According to MACE-MPA-0 (machine-learned potential), ZnTl2SiS4 (C2/m) has an average volume per atom of 23 Å3/atom.

According to MACE-MPA-0 (machine-learned potential), NbLuO2Se2 (P-4m2) (at a pressure of 4 GPa) has an average volume per atom of 19 Å3/atom.

According to SevenNet-l3i5 (machine-learned potential), NbErO4 (I-4m2) (biaxially strained by -1% in the (001) plane) has an average volume per atom of 15 Å3/atom.

At the PET-MAD-S 1.6+D3(BJ) (machine-learned potential) level, Janus SnSSe (P3m1) shows an average volume per atom of 24 Å3/atom.

At the PBEsol level, CdO (Fm-3m) shows an average volume per atom of 13 Å3/atom. Experiment gives it a volume of 12.94 Å³/atom (diffraction).

According to PBE, CoNiMn2 (Pmm2) has an average volume per atom of 11 Å3/atom.

According to MACE-MPA-0 (machine-learned potential), BaCaZr2O6 (Pmm2) has an average volume per atom of 15 Å3/atom.

According to MACE-MPA-0 (machine-learned potential), PtVTe4 (P2/m) (biaxially strained by +2.4% in the (001) plane) has an average volume per atom of 28 Å3/atom.

According to PBE+D3(BJ), Ga2SeS (R3m) has an average volume per atom of 23 Å3/atom.

According to PET-OMAD-S (machine-learned potential), InNiZr2Zn (Cmmm) (at a pressure of 2.5 GPa) has an average volume per atom of 17 Å3/atom.

According to PBE, HfSi3O8 (Fmm2) (at a pressure of 1.5 GPa) has an average volume per atom of 20 Å3/atom.

At the WC level, Pb2SnTiO6 (Amm2) (+1% biaxial strain in the (001) plane) shows an average volume per atom of 13 Å3/atom.

According to PET-MAD-S 1.6 (machine-learned potential), TiSiO4 (Cmmm) has an average volume per atom of 9 Å3/atom.

At the SevenNet-0 (machine-learned potential) level, kesterite SnZnCu2Se4 (I-4) shows an average volume per atom of 24 Å3/atom. Experimentally, SnZnCu2Se4 (I-42m) has a volume of 22.93 Å³/atom (diffraction).

At the RPBE level, C40 TaSi2 (P6_222) shows an average volume per atom of 15 Å3/atom. Experimentally, TaSi2 (P6222) has a volume of 14.47 Å³/atom (diffraction).

At the PET-OMat-S (machine-learned potential) level, Al3Cu (R-3m) (biaxially strained by +1.5% in the (11-20) plane) shows an average volume per atom of 15 Å3/atom.

At the GFN1-xTB (tight binding) level, GaInN2 (P6_3mc) (at a pressure of 8 GPa) shows an average volume per atom of 13 Å3/atom.

At the PBEsol level, Hg5S3Se2 (R3m) (biaxially strained by +1% in the (0001) plane) shows an average volume per atom of 27 Å3/atom.

According to EAM (force field), W2Ta (Fmmm) has an average volume per atom of 16 Å3/atom.

According to PBEsol, wurtzite MgS (P63mc) has an average volume per atom of 23 Å3/atom. Measurements on MgS (Fm-3m) find a volume of 17.61 Å³/atom (diffraction).

At the optB88-vdW level, TiHfS4 (P-3m1) (uniaxial strain ε = +1.2% along [0001]) shows an average volume per atom of 21 Å3/atom.

At the LDA level, GePbCSn (R3m) shows an average volume per atom of 22 Å3/atom.

According to r²SCAN, GaIn2PAs2 (P3m1) has an average volume per atom of 26 Å3/atom.

According to EAM (force field), Al4Pt (C2/m) (at a pressure of 10 GPa) (remark: doubtful: it relaxed to a cell whose proportions differ from the given one's by over 8%) has an average volume per atom of 15 Å3/atom.

According to PBE, Al2CuCo (R3m) (biaxially strained by +1% in the (10-10) plane) has an average volume per atom of 14 Å3/atom.

At the PBEsol level, K3P (P6_3/mmc) shows an average volume per atom of 34 Å3/atom.

At the PET-OMAD-S (machine-learned potential) level, BiSb (Fm-3m) shows an average volume per atom of 31 Å3/atom.

At the PBE level, ZrMoNi6 (Pmm2) shows an average volume per atom of 13 Å3/atom.

At the PBEsol level, Nb4TaN5 (R-3m) (at a pressure of 8 GPa) shows an average volume per atom of 10 Å3/atom.

According to vdW-DF, MoWS2Se2 (P-6m2) has an average volume per atom of 22 Å3/atom.

At the LDA level, thortveitite-type In2Si2O7 (biaxially strained by +1.5% in the (100) plane) shows an average volume per atom of 12 Å3/atom. In the lab, unstrained In2Si2O7 (C2/m) shows a volume of 11.89 Å³/atom (300 K, diffraction).

According to PBE, Ge3Si (P3m1) (uniaxial strain ε = -1.2% along [1-100]) has an average volume per atom of 23 Å3/atom.